First-principles data

Al7P3As2Sb2 (R3m) by WC → calculated band gap 0.31 eV
sodium magnesium zinc arsenide (Na₂MgZnAs₂) (P-4m2), +1% biaxial strain in the (001) plane by DFT (PBEsol) → calculated band gap 0.50 eV
LaRu4P12 (Im-3), +0.5% uniaxial strain along [001] by r2SCAN meta-GGA → calculated band gap 0.00 eV [expt.: unstrained LaRu4P12 (filled skutterudite, Im-3): band gap = 0 eV (a metal, no gap)]
yttrium indium gallium oxide (Y₂InGaO₆) (P-6m2), at 3 GPa by HSE06@PBE → calculated band gap 3.79 eV
yttrium platinum silicide (YPt₂Si₂) (I4/mmm) by DFT (PBE) → calculated band gap 0.00 eV [expt.: YPt2Si2 (P4/nmm): band gap = 0 eV (a metal, no gap)]
wurtzite GaAs (P63mc) by HSE06@PBE → calculated band gap 1.12 eV [expt.: GaAs (zincblende, F-43m): band gap = 1.43 eV]
MgIn3 (Pm-3m), on the lattice of NaIn3 by r2SCAN+D3(BJ) → calculated band gap 0.00 eV
PSe₃Sr (P2₁/c), -0.75% biaxial strain in the (001) plane by HSE06@PBE → calculated band gap 3.08 eV
strontium aluminum tin oxide (SrAl₂SnO₆) (R32) by HSE06@PBE → calculated band gap 2.07 eV
InGaN2 (R-3m) by HSE06@PBE → calculated band gap 1.26 eV [expt.: In0.5Ga0.5N (alloy, wurtzite, P63mc): band gap = 1.75 eV (film, 295 K, optical absorption)]
SnGeO4 (P21/c), +1.5% biaxial strain in the (100) plane by DFT (PBE) → calculated band gap 0.63 eV
VW2 (Fmmm), -0.8% biaxial strain in the (001) plane by RPBE → calculated band gap 0.00 eV
wurtzite CdS (P63mc), at 3 GPa by PBE0 → calculated band gap 2.81 eV [expt.: CdS (P63mc) at ambient pressure: band gap = 2.5 eV]
α-SnO (P4/nmm), +1.6% biaxial strain in the (001) plane, other dimensions held by DFT-LDA → calculated band gap 0.31 eV [expt.: unstrained SnO (P4/nmm): band gap = 0.7 eV (indirect, approximate)]
BrNNaTi (R3m), +3% biaxial strain in the (0001) plane, other dimensions held by SCAN → calculated band gap 0.00 eV
W2SSeTe2 (P3m1) by HSE06@PBE → calculated band gap 1.08 eV
Al₄SSe₃ (P3m1), +1.6% biaxial strain in the (0001) plane, other dimensions held by RPBE+D3+SOC → calculated band gap 1.25 eV
AsPTa₂ (Imm2), -2% biaxial strain in the (001) plane by r2SCAN meta-GGA → calculated band gap 0.00 eV
LiSn3O4 (Cmmm), at 20 GPa by DFT (PBE) → calculated band gap 0.00 eV
Cd₂HgSeTe₂ (P3m1) by HSEsol → calculated band gap 0.58 eV
In₂PSb (R3m) by PBE+D3 → calculated band gap 0.00 eV
AlGa₅P₃Sb₃ (P3m1) by DFT-LDA → calculated band gap 0.00 eV
indium gallium aluminum antimonide (InGaAl₄Sb₆) (P3m1) by RPBE → calculated band gap 0.23 eV
Ni₃B (trinickel boride) (Pnma), at 3 GPa by r2SCAN meta-GGA → calculated band gap 0.00 eV [expt.: Ni3B (Pnma) at ambient pressure: band gap = 0 eV (a metal, no gap)]